[vdW-DF2] hollandite KIr4O8 (space group I4/m), -1% [001] uniaxial strain: calculated VBM–CBM gap = 0.0 eV
[PBEsol+SOC] Ga4PAs3 (space group Amm2): effective mass of electrons = 0.03 m_e; vs measured: GaP0.25As0.75 (alloy, F-43m): electron mass 0.15 m_e (5.7e+18 carriers per cm³, 300 K, n-type, reflectivity and Faraday rotation)
[MACE-MPA-0 (machine-learned potential)] Sr2ZrSnO6 (space group P4/m): enthalpy of formation = -2.9 eV/atom
[PBE+D3(BJ)] ReSSe (space group R3m) (remark: without LO-TO splitting): highest Γ-point phonon frequency = 365 cm^-1
[PBE+D3(BJ)] TiReS2Se2 (space group P-6m2), -2.25% isotropic strain within the (0001) plane (remark: doubtful): total magnetic moment per atom = 0.0 μB per atom
[r2SCAN] In2SeS, sheet: effective mass of electrons = 0.23 m_e
[PBEsol] LaIrIn5 (space group P4/mmm), -0.8% isotropic strain within the (001) plane: out-of-plane strain normal to (001) = 0.665 %
[GFN1-xTB (tight binding)] PbGe7 (space group Pmm2): bulk elastic modulus = 64 GPa
[r2SCAN] Ga2Se2Te, sheet: near-Fermi-level density of states (DOS, window half-width ≈ 0.2 eV) = 0.244 states/eV per atom
[PET-OMat-S (machine-learned potential)] AlN (space group P-6m2): total energy per atom referenced to the zinc-blende (B3) structure = 760.0 meV per atom
[PBE] CdZnSn2O6 (space group R3): hole effective mass (harmonic mean over directions) = 2.464 m_e
[PET-MAD-S 1.6 (machine-learned potential)] CuGe4Se2Te3 (space group Cm): atomic volume = 25 Å^3/atom
[WC] Cd2Zn3S4Se (space group R3m): hole effective mass (harmonic mean over directions) = 0.322 m_e
[BLYP] BiTeI (bismuth telluride iodide), sheet, isotropic in-plane strain of -1% (remark: without LO-TO splitting): highest Γ-point phonon frequency = 146 cm^-1
[rev-vdW-DF2] L12 MnPt3: θD from the mean sound velocity = 313.6 K
[r2SCAN] Pb3NiNb2O9 (space group Cm): total magnetic moment per atom = 0.1 μB per atom
[PBE+U] Rb4MnGe2O7 (space group P-1): atomic volume = 21 Å^3/atom
[rSCAN] SnGeSi2O8 (space group Imm2), +1% [010] uniaxial strain: effective mass of electrons = 0.32 m_e
[PBEsol] ZnTe (zinc telluride) (space group P6_422): theoretical density = 6.371 g/cm3, average nearest-neighbor distance = 2.664 angstrom, a-axis lattice constant = 4.267 angstrom, lattice parameter c = 9.570 angstrom, average nearest-neighbor distance at the 4-coordinate Zn site = 2.664 angstrom; vs measured: ZnTe (F-43m): density 5.636 g/cm³ (300 K)
[GW (G₀W₀@PBE)] Ga4Se3S (space group P3m1): calculated smallest direct gap = 2.082 eV
[PET-OMat-S (machine-learned potential)] Ga2NSb (space group P-4m2): atomic volume = 20 Å^3/atom
[PBE+D3(BJ)] Na2SeO4 (sodium selenate) (space group Fddd), +1.6% [001] uniaxial strain: atomic volume = 14 Å^3/atom; vs measured: unstrained Na2SeO4 (Fddd): volume 13.94 Å³/atom (diffraction)
[HSE06@PBE] zinc-blende tin carbide, +1.6% [110] uniaxial strain: calculated VBM–CBM gap = 1.4 eV
[PBEsol] Sc4AlN5 (space group R-3m), uniaxial [0001] strain of +2.4%, laterally clamped (remark: doubtful: the gap is so narrow that the bands may be crossed or inverted): calculated VBM–CBM gap = 0.1 eV